Simulation summary

At the BEEF-vdW level, AlB2-type ZrB$_2$ [P6/mmm] shows an orientation-averaged shear modulus G of 233 GPa, a polycrystalline Young's modulus E of 528 GPa, a ν (polycrystalline) of 0.134, a single-crystal elastic constant C11 of 565 GPa, a single-crystal elastic constant C12 of 56.8 GPa and a single-crystal elastic constant C13 of 124 GPa. In the lab, it shows a shear modulus of 225 GPa (ceramic), a Young's modulus of 490 GPa (hexagonal, 293 K), a Poisson's ratio of 0.11 (polycrystal), a C11 of 568 GPa (hexagonal), a C12 of 56.9 GPa (single crystal, 300 K) and a C13 of 121 GPa (hexagonal).
At the optB86b-vdW level, CdI2-type SnSe$_2$ shows a mean atomic volume of 26.2 Å³/atom. Measurements on it find a volume of 25.64 Å³/atom (diffraction).
According to rev-vdW-DF2, Mo2S3 [P21/m] has a net magnetization of 0.00 μB per atom.
At the PET-OMat, harmonic, on a structure that the potential relaxed and DFT didn't level, RuO2 [P42/mnm] (remark: without LO-TO splitting) shows a maximum zone-center phonon frequency (no LO-TO splitting) of 668 cm^-1. As measured, it has a highest zone-centre phonon of 716 cm⁻¹ (rutile, single crystal, B2g, highest of Raman-active modes only, Raman scattering).
According to r2SCAN+D3, Cs$_2$Ag$_2$TiS$_4$ [P4$_2$/mcm] has a mean atomic volume of 27.3 Å³/atom. In experiments on it, the volume is 27.35 Å³/atom (153 K, diffraction).
According to OFR2, full-Heusler Fe$_2$MnSi has a lattice parameter a of 5.538 Å. In the lab, it shows a = 5.59 Å (diffraction).
According to BEEF-vdW, zinc-blende CuBr has a mean atomic volume of 24.5 Å³/atom. Experimentally, it has a volume of 23.03 Å³/atom (diffraction).
At the HSE06+D3 level, BaHgS$_2$ [Pmc2$_1$] shows a ΔE$_f$ of -1.42 eV per atom.
At the revPBE+D3 level, Eu9MgB20O41S2 [P63/m] shows a mean atomic volume of 10.2 Å³/atom.
At the LC-ωPBE level, Ag$_3$PO$_4$ [P-43n] (r2SCAN-optimized structure) shows a computed minimum vertical gap between the valence and conduction bands of 7.48 eV.
According to r2SCAN+D3, tetragonal CsPb2Br5 [I4/mcm] has a lattice parameter a of 8.473 Å and a c of 15.141 Å. Experiment gives CsPb2Br5 (I4/mcm) a = 8.476, c = 15.197 Å (powder XRD).
At the r2SCAN+D4 level, KVO$_3$ [Pbcm] shows a mean atomic volume of 15.4 Å³/atom. As measured, KVO3 (Pbcm) has a volume of 15.87 Å³/atom (diffraction).
According to r2SCAN, alpha-Ti$_3$AlC$_2$ has a ΔE$_f$ of -0.88 eV per atom.
At the HSE06 level, cubic Cs$_2$NaFeCl$_6$ shows a mean atomic volume of 28.5 Å³/atom. When it is measured, the volume is 27.64 Å³/atom (300 K, diffraction).
At the B3LYP level, Ni3(BO3)2 [Pnnm] shows a lattice parameter a of 4.486 Å, a b-axis lattice constant of 5.483 Å and a c of 8.377 Å. Measurements on it find a = 4.459, b = 5.396, c = 8.297 Å (diffraction, on the paper's own axes).
According to PBEsol, NaSmP$_2$S$_6$ [P2$_1$/c] has a mean atomic volume of 21.5 Å³/atom. In experiments on it, the volume is 21.80 Å³/atom (diffraction).
According to r2SCAN+rVV10, CsCl-type GdRh has a net magnetization of 3.48 μB per atom. Measurements on GdRh (phase not stated) find a saturation moment per atom of 3.3 μB (4.2 K).
At the HSE06 level, ThOTe [P4/nmm] (remark: it relaxed far from the starting structure) shows a mean atomic volume of 24.0 Å³/atom. Experimentally, it has a volume of 21.27 Å³/atom (100 K, diffraction).
At the HSE06 level, orthorhombic YFeO$_3$ [Pnma] shows a computed energy band gap of 3.65 eV. As measured, it has a band gap of 2.58 eV.
According to LDA, forsterite (Mg$_2$SiO$_4$) has a computed energy band gap of 4.95 eV. As measured, it has an optical gap of 7.5 eV (forsterite, single crystal, onset of absorption, possibly excitonic, band gap may be higher, optical transmission).
At the SCAN level, HoN [Fm-3m] (remark: 4f levels left out) shows a computed minimum vertical gap between the valence and conduction bands of 0.74 eV. Experimentally, HoN (Fm-3m) has a smallest direct gap of 1.48 eV (film, optical spectroscopy).
At the rVV10 level, RbSb [P212121] shows a mean atomic volume of 43.0 Å³/atom. Measurements on it find a volume of 42.17 Å³/atom (diffraction).
According to r2SCAN0, sperrylite (PtAs$_2$) has a computed energy band gap of 1.42 eV. When PtAs2 (Pa-3) is measured, the band gap is 0.8 eV (polycrystal, thermal gap, approximate, sintered sample, from 700-1000 K data, resistivity vs temperature).
According to PBE, La$_4$FeSb$_2$Se$_{10}$ [Pbcm] has a mean atomic volume of 25.6 Å³/atom. Experimentally, it has a volume of 25.19 Å³/atom (293 K, diffraction).